{"compound": "Pb5Si4C3", "space_group": "Pm", "system": "at 2 GPa", "method": "PET-OMat-S (machine-learned potential)", "volume [Å³/atom]": 23}
{"compound": "monoclinic benzene (C6H6)", "space_group": "#14", "method": "HSE06+D3", "volume [Å³/atom]": 10, "experiment": "volume 8.58 Å³/atom (296 K, diffraction)"}
{"compound": "YPdP", "space_group": "P-6m2", "method": "DFT (PBEsol)", "volume [Å³/atom]": 18}
{"compound": "Mg2VO3", "space_group": "#71", "method": "DFT (PBEsol)", "volume [Å³/atom]": 9}
{"compound": "C12H8AgN5O3", "space_group": "#5", "system": "P = 2 GPa", "method": "r2SCAN+D3(BJ)-ATM", "volume [Å³/atom]": 10, "experiment": "C12H8AgN5O3 (C2) at ambient pressure: volume 11.46 Å³/atom (293 K, diffraction)"}
{"compound": "ZrTaW2C4", "space_group": "#12", "system": "P = 4.5 GPa", "method": "r2SCAN meta-GGA", "volume [Å³/atom]": 11}
{"compound": "CdHg2ZnTe4", "space_group": "#82", "system": "(001) in-plane biaxial strain of +1.6%", "method": "SOGGA", "volume [Å³/atom]": 33}
{"compound": "Sr2UCdO6", "space_group": "#225", "method": "HSE06 hybrid DFT", "volume [Å³/atom]": 15}